Computed values

Compound & Symmetry & Case & Theory & Result & observed \\
\hline
γ-CuI & F-43m & - & optB88-vdW & TO phonon frequency at Γ 125 1/cm & zone-centre TO phonon = 16.5 meV \\
zinc monoarsenide & Pbca & - & HSEsol & volume per atom 19.0 Å3/atom & volume = 19.49 Å³/atom (300 K, diffraction) \\
orthorhombic cesium lead tribromide & Pnma & at the r2SCAN+rVV10 geometry & r2SCAN+rVV10 with independent particles and HSE06's gap & high-frequency dielectric constant ε∞ 4.18 & - \\
Co2Na7O6 & C2/c & - & r2SCAN+U & volume per atom 14.2 Å3/atom & volume = 14.47 Å³/atom (diffraction) \\
AuCu3-type Pd3Y & - & - & MS2 & net spin moment 0.00 μ_B/atom & - \\
Ba6SbB3S12 & P21/c & - & DFT-HSE06 & theoretical direct gap Eg^dir 3.42 eV & - \\
cubic uranium mononitride & - & - & DFT-PBE & formation energy per atom -1.28 eV atom⁻¹ & formation enthalpy = -72.4 kcal/mol (298 K, average of fluorine and oxygen calorimetry values, combustion calorimetry) \\
monoclinic WO3 & P21/c & - & B3LYP & theoretical band gap 3.03 eV & band gap = 2.8 eV (approximate) \\
columbite-type nickel niobate & - & - & vdW-DF3-opt2 & formation energy per atom -2.42 eV atom⁻¹ & - \\
rock-salt calcia & - & - & r2SCAN0 & theoretical direct gap Eg^dir 6.85 eV & smallest direct gap = 7.08 eV (assigned to Γ though others put the least direct gap at X, at an unstated temperature) \\
beta-cadmium diphosphide & P43212 & - & DFT-HSE06 & formation energy per atom -0.20 eV atom⁻¹ & - \\
gamma-cuprous bromide & - & - & r2SCAN+D4 & B0 52 GPa & bulk modulus = 38.7 GPa \\
ilmenite ferrous titanate & - & - & B3LYP, Reuss's bound, as under hydrostatic pressure & B0 154 GPa & bulk modulus = 177 GPa (ilmenite, isothermal, K' fixed at 4, high-pressure X-ray diffraction) \\
tetragonal rutile stannic oxide & - & - & BLYP & unit cell dimension a 4.880 Å; c 3.265 Å & a = 4.747, c = 3.191 Å (tetragonal) \\
Ni & Fm-3m & - & PBE0 & net spin moment 0.93 μ_B/atom & saturation moment per atom = 0.6 μB (bulk value) \\
Ga2BaGe2O8 & P21/c & - & r2SCAN0 & volume per atom 15.6 Å3/atom & volume = 15.61 Å³/atom (diffraction) \\